With r2SCAN meta-GGA, we obtain for intermetallic LaNiGa₃ [I4̄m2, #119] a lattice parameter a of 4.229 Å, a c of 10.40 Å, a density of 7.263 g cm⁻³ and a mean nearest-neighbour distance of 2.644 Å.
Calculations on sodium terbium oxide (NaTbO₂) [I4₁/amd, #141] ((001) in-plane biaxial strain of -0.5%) with DFT (PBEsol) yield a lattice parameter a of 4.580 Å, a c of 10.33 Å, a density of 6.553 g cm⁻³, a mean nearest-neighbour distance of 2.291 Å, a minimum first-shell distance around Na of 2.310 Å and a largest Na–ligand distance in the first coordination shell of 2.310 Å. Experimentally, unstrained NaTbO2 (α-LiFeO2 type, I41/amd) has a = 4.631, c = 10.374 Å.
Calculations on Be4Te3Se [Amm2] with r2SCAN meta-GGA yield a lattice parameter a of 3.930 Å, a cell length b of 9.630 Å, a c of 9.409 Å, a density of 4.642 g cm⁻³ and a mean nearest-neighbour distance of 2.349 Å.
With r2SCAN+D3(BJ), we obtain for ZrSn2S3Se3 [P3m1] (-1% biaxial strain in the (0001) plane) a lattice parameter a of 3.707 Å, a c of 18.32 Å, a density of 5.041 g cm⁻³, a mean nearest-neighbour distance of 2.622 Å, a minimum first-shell distance around Se of 2.675 Å and a largest Se–ligand distance in the first coordination shell of 2.679 Å.
With DFT (PBEsol), we obtain for Nb4W [I4/m] a lattice parameter a of 7.273 Å, a c of 3.227 Å, a density of 10.81 g cm⁻³, a mean nearest-neighbour distance of 2.783 Å, a minimum first-shell distance around Nb of 2.783 Å and a largest Nb–ligand distance in the first coordination shell of 3.299 Å.
Calculations on intermetallic Ir₄PtAl₅ [P4/mmm, #123] with r2SCAN meta-GGA yield a lattice parameter a of 2.937 Å, a c of 15.83 Å, a density of 13.36 g cm⁻³ and a mean nearest-neighbour distance of 2.600 Å.
With r2SCAN meta-GGA, we obtain for intermetallic LaScIn [P4/nmm, #129] a lattice parameter a of 4.835 Å, a c of 7.736 Å, a density of 5.484 g cm⁻³ and a mean nearest-neighbour distance of 3.098 Å.
With r2SCAN meta-GGA, we obtain for Ba₄SiGeS₄Se₄ [Pm, #6] (under uniaxial strain of +0.75% in the [010] direction) a lattice parameter a of 6.965 Å, a cell length b of 6.931 Å, a c of 9.036 Å, a density of 4.398 g cm⁻³, a mean nearest-neighbour distance of 2.507 Å and a minimum first-shell distance around Ba of 3.197 Å.
With r2SCAN meta-GGA, we obtain for HfVSi₂O₇ [C2, #5] a lattice parameter a of 6.535 Å, a cell length b of 8.485 Å, a c of 4.714 Å, a density of 5.166 g cm⁻³, a mean nearest-neighbour distance of 1.707 Å and a β angle of the conventional unit cell of 102.1 deg.
With r2SCAN meta-GGA, we obtain for Ta₂CN [P3m1, #156] a lattice parameter a of 3.251 Å, a c of 5.886 Å, a density of 11.95 g cm⁻³, a mean nearest-neighbour distance of 2.036 Å, a minimum first-shell distance around N of 2.034 Å and a largest N–ligand distance in the first coordination shell of 2.096 Å.
Calculations on RbLiBr2 [Immm] (at 6 GPa) with r2SCAN meta-GGA yield a lattice parameter a of 3.974 Å, a cell length b of 6.894 Å, a c of 14.87 Å, a density of 4.113 g cm⁻³, a mean nearest-neighbour distance of 2.584 Å and a minimum first-shell distance around Br of 2.361 Å.
With r2SCAN meta-GGA, we obtain for intermetallic TaWMo₃ [I4mm, #107] a lattice parameter a of 3.175 Å, a c of 15.97 Å, a density of 13.47 g cm⁻³ and a mean nearest-neighbour distance of 2.733 Å.
Calculations on vanadium palladium nickel germanide (VPdNi₂Ge₂) [P4mm, #99] (pressurized to 10 GPa) with r2SCAN meta-GGA yield a lattice parameter a of 3.519 Å, a c of 6.131 Å, a density of 9.188 g cm⁻³, a mean nearest-neighbour distance of 2.379 Å, a minimum first-shell distance around Ni of 2.341 Å and a largest Ni–ligand distance in the first coordination shell of 2.799 Å.
Calculations on ordered MgSe₀.₆Te₀.₄ [Imm2, #44] with r2SCAN meta-GGA yield a lattice parameter a of 4.351 Å, a cell length b of 21.89 Å, a c of 6.104 Å, a density of 3.506 g cm⁻³, a mean nearest-neighbour distance of 2.618 Å and an avg. distance from Se to its 4 NNs of 2.596 Å.
Calculations on TaWV2S8 [Pmm2] (+2.4% biaxial strain in the (010) plane) with r2SCAN+D3(BJ) yield a lattice parameter a of 3.293 Å, a cell length b of 12.05 Å, a c of 5.709 Å, a density of 5.299 g cm⁻³, a mean nearest-neighbour distance of 2.407 Å and a minimum first-shell distance around V of 2.381 Å.
With r2SCAN meta-GGA, we obtain for intermetallic NiCu₄Al₅ [P4/mmm, #123] a lattice parameter a of 2.951 Å, a c of 14.52 Å, a density of 5.878 g cm⁻³ and a mean nearest-neighbour distance of 2.529 Å.
Calculations on SrS₂O₆ [R3, #146] with HSE06+D3 yield a lattice parameter a of 5.910 Å, a c of 16.95 Å, a density of 2.406 g cm⁻³, a mean nearest-neighbour distance of 1.562 Å and an avg. distance from S to its 3 NNs of 1.443 Å.
With r2SCAN meta-GGA, we obtain for intermetallic BaHfBi₂ [R3̄m, #166] ((0001) in-plane biaxial strain of +2%) a lattice parameter a of 4.546 Å, a c of 23.46 Å, a density of 8.705 g cm⁻³, a mean nearest-neighbour distance of 3.172 Å, a minimum first-shell distance around Ba of 3.519 Å and a largest Ba–ligand distance in the first coordination shell of 3.519 Å.
With HSE06+D3, we obtain for gamma-H₄NI a lattice parameter a of 6.124 Å, a c of 4.414 Å, a density of 2.908 g cm⁻³ and a mean nearest-neighbour distance of 1.293 Å. In the lab, it shows a = 4.315 Å (tetragonal CsCl type, below -42 C). In the lab, H4NI (phase not stated) shows a density of 2.514 g/cm³ (298 K, cubic).
Calculations on intermetallic NiAu [R3̄m, #166] with r2SCAN meta-GGA yield a lattice parameter a of 2.816 Å, a c of 12.65 Å, a density of 14.66 g cm⁻³, a mean nearest-neighbour distance of 2.663 Å and an avg. distance from Ni to its 12 NNs of 2.739 Å.
Calculations on ZrTa₃Si₄Te₄ [I4mm, #107] with r2SCAN+D3(BJ) yield a lattice parameter a of 5.019 Å, a c of 20.21 Å, a density of 8.199 g cm⁻³, a mean nearest-neighbour distance of 2.679 Å and an avg. distance from Si to its 8 NNs of 2.586 Å.
With r2SCAN meta-GGA, we obtain for lithium copper titanium telluride (LiCu₃TiTe₄) [P4̄3m, #215] a lattice parameter a of 6.087 Å, a density of 5.565 g cm⁻³, a mean nearest-neighbour distance of 2.614 Å, a minimum first-shell distance around Cu of 2.623 Å and a largest Cu–ligand distance in the first coordination shell of 2.623 Å. Experiment gives LiCu3TiTe4 (P-43m) a = 5.983 Å (single crystal, 293 K, single-crystal X-ray diffraction).
With r2SCAN meta-GGA, we obtain for Ta3W2Mo [Cmm2] a lattice parameter a of 3.219 Å, a cell length b of 4.623 Å, a c of 13.54 Å, a density of 16.59 g cm⁻³ and a mean nearest-neighbour distance of 2.736 Å.
With r2SCAN meta-GGA, we obtain for vanadium iron antimonide (VFeSb) [F4̄3m, #216] a lattice parameter a of 5.752 Å, a density of 7.977 g cm⁻³, a mean nearest-neighbour distance of 2.491 Å and an avg. distance from V to its 4 NNs of 2.491 Å. In experiments on it, a = 5.83 Å (half-Heusler).
With r2SCAN meta-GGA, we obtain for ordered Sc₀.₇₅In₀.₂₅N [Pm3̄m, #221] (under uniaxial strain of -3% in the [111] direction) a lattice parameter a of 4.528 Å, a density of 5.473 g cm⁻³, a mean nearest-neighbour distance of 2.264 Å, a minimum first-shell distance around N of 2.264 Å, a largest N–ligand distance in the first coordination shell of 2.264 Å and an average transverse strain of 0.627 %.
With r2SCAN meta-GGA, we obtain for In6As5N [P31m] a lattice parameter a of 7.229 Å, a c of 6.846 Å, a density of 5.775 g cm⁻³, a mean nearest-neighbour distance of 2.442 Å, a minimum first-shell distance around As of 2.600 Å and a largest As–ligand distance in the first coordination shell of 2.694 Å.
Calculations on IrCo3GeSi3 [R3] with r2SCAN meta-GGA yield a lattice parameter a of 6.383 Å, a c of 7.926 Å, a density of 9.368 g cm⁻³ and a mean nearest-neighbour distance of 2.341 Å.
With r2SCAN meta-GGA, we obtain for ZrTaSi2O7 [C2] (remark: doubtful: the cells may be in different spin or electronic states, so their differences needn't come from the stated change) a lattice parameter a of 6.671 Å, a cell length b of 7.885 Å, a c of 5.017 Å, a β angle of the conventional unit cell of 98.51 deg and an average Ta-site bond length (6 nearest neighbors) of 2.132 Å.
Calculations on pyrite-type NiP₂ with r2SCAN meta-GGA yield a lattice parameter a of 5.435 Å, a density of 4.991 g cm⁻³, a mean nearest-neighbour distance of 2.206 Å and a shortest Ni nearest-neighbor distance of 2.271 Å. When it is measured, a = 5.471 Å (pyrite, single crystal) and the density is 4.86 g/cm³ (pyrite, 298 K).
Calculations on iron aluminum gallium silicide (Fe₆AlGaSi₄) [I4/mmm, #139] (under uniaxial strain of +3% in the [001] direction) with r2SCAN meta-GGA yield a lattice parameter a of 3.866 Å, a c of 17.22 Å, a density of 7.019 g cm⁻³, a mean nearest-neighbour distance of 2.371 Å, a minimum first-shell distance around Ga of 2.496 Å and a largest Ga–ligand distance in the first coordination shell of 2.896 Å.
Calculations on Al5P3As2 [Imm2] (at 4 GPa) with r2SCAN meta-GGA yield a lattice parameter a of 3.872 Å, a cell length b of 19.35 Å, a c of 5.470 Å, a density of 3.060 g cm⁻³, a mean nearest-neighbour distance of 2.353 Å and a minimum first-shell distance around As of 2.404 Å.
Calculations on strontium bismuth oxide (SrBi₂O₄) [R3̄m, #166] with rVV10 yield a lattice parameter a of 4.027 Å, a c of 29.55 Å, a density of 6.834 g cm⁻³, a mean nearest-neighbour distance of 2.209 Å, a minimum first-shell distance around Sr of 2.580 Å and a largest Sr–ligand distance in the first coordination shell of 2.580 Å. Experiment gives SrBi2O4 (C2/m) a density of 7.392 g/cm³ (from XRD lattice parameters).